DFT results

r2SCAN gives Zr10Al3Sb3 [P-62m] a bulk modulus K of 113 GPa.

r2SCAN+rVV10 predicts that antiperovskite Ce3InC has a bulk modulus K of 62 GPa.

r2SCAN gives TiV2O4 [Fd-3m] a bulk modulus K of 188 GPa.

r2SCAN+U predicts that Li2FeInO4 [I-4m2] has a bulk modulus K of 124 GPa.

r2SCAN+U gives K2Cu(CO3)2 [Fdd2] a bulk modulus K of 39 GPa.

r2SCAN gives K2HfTe3 [C2/m] a bulk modulus K of 26 GPa.

r2SCAN predicts that CaLaMnSbO6 [Pc] has a bulk modulus K of 149 GPa.

r2SCAN+rVV10 predicts that In4SbS8 [Cm] has a bulk modulus K of 31 GPa.

r2SCAN gives A-site-ordered perovskite BiCu3Mn4O12 a bulk modulus K of 226 GPa.

r2SCAN+rVV10 gives SnTe2 [P-3m1] a bulk modulus K of 22 GPa.

r2SCAN predicts that YZrGa3 [Immm] has a bulk modulus K of 91 GPa.

r2SCAN+rVV10 predicts that In2SbSe [P4/mmm] has a bulk modulus K of 62 GPa.

r2SCAN predicts that LaRh6Ge4 [P-6m2] has a bulk modulus K of 190 GPa.

r2SCAN predicts that LiMgZr [P4/nmm] has a bulk modulus K of 36 GPa.

r2SCAN predicts that BaPd2SbAs [I4/mmm] has a bulk modulus K of 78 GPa.

r2SCAN gives layered perovskite Sr2MoO4 a bulk modulus K of 145 GPa.

r2SCAN gives Gd2ICl5 [Amm2] a bulk modulus K of 17 GPa.

r2SCAN+U predicts that CrSnAsO6 [P42nm] has a bulk modulus K of 227 GPa.

r2SCAN gives Ag2MgGeS4 [P-42m] a bulk modulus K of 61 GPa.

r2SCAN gives Na2Sr2Ag15 [R-3m] a bulk modulus K of 68 GPa.

r2SCAN gives Cs2TcF6 [P-3m1] a bulk modulus K of 25 GPa.

As measured, PtN2 (Pa-3) has a bulk modulus of 372 GPa (X-ray equation of state). r2SCAN gives pyrite PtN2 a bulk modulus K of 321 GPa.

r2SCAN gives Ti6Ga2N [P-3m1] a bulk modulus K of 138 GPa.

As measured, CaCu2Si2 (I4/mmm) has a bulk modulus of 93 GPa. PBEsol predicts that CaCu2Si2 [I4/mmm] has a bulk modulus K of 103 GPa.